Computed values

Fe2CoGa in F-43m by r2SCAN meta-GGA => cohesive energy per atom 4.34 eV/atom
La$_5$Si$_3$ in I4/mcm, No. 140 by r2SCAN0 => enthalpy of formation -0.75 eV/atom
KH3Se2O6 in Pbcn, on the r2SCAN+rVV10 structure by G0W0@r2SCAN => computed smallest direct band-gap energy E$_g$,dir 7.63 eV; vs experimental value: optical gap = 4.9 eV (single crystal, 298 K, approximate value, optical absorption edge)
SrCrO4 in P21/c by rev-vdW-DF2 => enthalpy of formation -2.57 eV/atom; vs experimental value: formation enthalpy = -1435 kJ/mol (monoclinic)
AgBiP$_2$Se$_6$ in R$\bar{3}$, No. 148 by B3LYP (remark: it relaxed far from the starting structure) => computed smallest direct band-gap energy E$_g$,dir 2.88 eV; vs experimental value: smallest direct gap = 1.67 eV (20 K, micro-thermoreflectance)
FeTe$_2$O$_5$Br in P2$_1$/c, No. 14 by B3LYP => enthalpy of formation -1.11 eV/atom
C14 ScFe$_2$ by r2SCAN0 => magnetic moment per atom 1.35 μB per atom; vs experimental value: net moment = 0.967 μB/atom (at 4.2 K, by magnetometry)
pyrite-type ruthenium dioxide by revTPSS => lattice parameter a 4.846 Å; vs experimental value: a = 4.859 Å (time-of-flight neutron powder diffraction)
Pb in Fm-3m by revPBE => C33 43.9 GPa, C44 15.7 GPa, C66 15.7 GPa; vs experimental value: C44 = 14 GPa (single crystal, 298 K)
ZrW2O8 in P213 by vdW-DF-cx => polycrystalline shear modulus G 29.8 GPa, tensile modulus (isotropic) 80.9 GPa, Poisson's ratio (polycrystalline average) 0.356, C11 146 GPa, C12 68.2 GPa, C13 68.2 GPa; vs experimental value: C11 = 127.6 GPa (alpha, cubic, single crystal, 300 K, pulse-echo ultrasound), C12 = 75.5 GPa (0 K, resonant ultrasound)
B20 chromium monosilicide by PBE0 => enthalpy of formation 0.00 eV/atom; vs experimental value: formation enthalpy = -15 kcal/mol, or -0.325 eV/atom (298 K)
pyrochlore yttrium dititanate by r2SCAN+rVV10 => K$_0$ 208 GPa; vs experimental value: bulk modulus = 170.7 GPa (single crystal, resonant ultrasound spectroscopy)